First-principles data

When rhombohedral Sb [R-3m] is calculated with GGA-PBEsol, the a-axis length is 4.324 Å, the c is 11.04 Å, the mass density is 6.784 g/cc, the mean NN distance is 2.933 Å, the shortest Sb–neighbor distance in the first coordination shell is 2.933 Å and the maximum first-shell bond length around antimony is 3.289 Å. Measurements on it find a = 4.31, c = 11.25 Å (rhombohedral) and a density of 6.69 g/cm³ (hexagonal, 293 K).

We ran HSE06@PBE on CdZnSSe [P3m1] (+1.5% biaxial strain in the (0001) plane, other dimensions held) and found that its theoretical smallest direct gap is 1.618 eV. Experiment gives Cd0.5Zn0.5S0.5Se0.5 (wurtzite, P63mc) a band gap of 2.43 eV (film, 300 K, optical transmission).

When Rb4ZrSe4 [P-43m] (-2% biaxial strain in the (110) plane) is calculated with GGA-PBE (remark: doubtful), the reciprocal of the direction-averaged inverse hole effective mass is 4.745 mₑ.

We ran LDA (VWN) on B2 N1 P1 [R3m] (remark: doubtful: the gap is so narrow that the bands may be inverted) and found that its CBM effective mass is 0.40 mₑ.

We ran PBEsol+SOC on L12 TiRh<sub>3</sub> and found that its near-Fermi-level density of states (DOS, window half-width ≈ 0.2 eV) is 0.936 states/eV per atom.

We ran PET-OMat-S (machine-learned potential) on Ge1 Ru4 V1 [P-6] and found that its modulus of rigidity (Hill average) is 63.82 GPa, its VRH-averaged elastic modulus E is 171.8 GPa, its second-order elastic constant C<sub>11</sub> is 257.9 GPa, its second-order elastic constant C<sub>12</sub> is 170.0 GPa, its second-order elastic constant C<sub>13</sub> is 143.1 GPa and its second-order elastic constant C<sub>33</sub> is 251.0 GPa.

We ran GGA-PBEsol on Au1 Cu1 Nb2 Sc2 [Cm] (+1.5% equibiaxial strain in (001), other strain components zero) and found that its mean NN distance is 2.740 Å, its shortest Au–neighbor distance in the first coordination shell is 2.799 Å and its maximum first-shell bond length around gold is 3.261 Å.

We ran r²SCAN on aluminum antimonide and found that its mass density is 4.179 g/cc, its mean NN distance is 2.678 Å, its a-axis length is 6.184 Å and its average nearest-neighbor distance at the 4-coordinate Al site is 2.678 Å. Experimentally, AlSb (F-43m) has a density of 4.26 g/cm³ (cubic, 298 K) and a = 6.136 Å (sphalerite, 298 K).

When clausthalite (lead selenide) is calculated with GGA-PBEsol, the volume per atom is 28.4 Å³/atom. Experiment gives PbSe (Fm-3m) a volume of 28.67 Å³/atom (298 K, diffraction).

We ran GGA-PBEsol on Ba2 Co3 La1 O7 [Pmmm] and found that its net magnetic moment μ is 0.51 μB per atom.

We ran GW (G0W0@PBE) on 1T-hafnium disulfide (+1% biaxial strain parallel to (0001)) and found that its theoretical band gap is 1.94 eV. Experimentally, unstrained HfS2 (P-3m1) has a band gap of 1.96 eV (indirect).

When ordered Nb<sub>0.5</sub>Ta<sub>0.5</sub>VSi<sub>2</sub> [Pmm2] is calculated with r²SCAN, the near-Fermi-level density of states (DOS, window half-width ≈ 0.2 eV) is 0.371 states/eV per atom.

We ran GGA-PBEsol on NdAu2Ge2 [I4/mmm, no. 139] (same cell size and shape as NdAu2Si2) and found that its near-Fermi-level density of states (DOS, window half-width ≈ 0.2 eV) is 1.243 states/eV per atom, its spin polarization around the Fermi energy is 77.80 % and its maximum atom-resolved spin moment is 3.085 Bohr magnetons.

When silicon carbide [P3m1] is calculated with GGA-PBEsol, the volume per atom is 10.7 Å³/atom. In experiments on SiC (R3m), the volume is 10.36 Å³/atom (diffraction).

We ran r²SCAN+D3(BJ)-ATM on calcium titanate [P4mm] and found that its formation enthalpy is -3.43 eV/atom. Measurements on CaTiO3 (perovskite, Pnma) find a formation enthalpy of -1660.8 kJ/mol (298 K).

We ran HSE06@PBE on Al1 B1 N2 [P3m1] and found that its theoretical band gap is 2.00 eV.